According to r²SCAN, PbCdSe2 (space group P63mc) (-3% uniaxial strain along [11-20]) has an avg. transverse strain εT of 0.986 %.
According to MS-PBEl, CoPt3 (space group Pm-3m) has a magnetic moment per atom of 0.77 μB per atom. In the lab, CoPt3 (Pm-3m) shows a saturation moment per atom of 0.61 μB.
According to r²SCAN, vanadium monoselenide (VSe) (space group P63/mmc) (biaxially strained by +1.2% in the (10-10) plane) (remark: not the ground state) has a c-axis lattice parameter of 6.273 Å, a ρ of 5.519 g cm⁻³, a mean NN distance of 2.684 Å, a shortest Se–neighbor distance in the first coordination shell of 2.684 Å, a longest Se–neighbour distance in the first coordination sphere of 2.699 Å and a strain perpendicular to the (10-10) plane of -0.936 %. In the lab, unstrained VSe (NiAs type, P63/mmc) shows a = 3.66, c = 5.95 Å (298 K).
According to r²SCAN, Pd5Ag (space group C2/m) (-2% biaxial strain in the (001) plane) has an average DOS within approximately ±0.2 eV of the Fermi level of 1.542 states/eV per atom and an average in-plane normal stress (+ tensile, − compressive) of -6.368 GPa.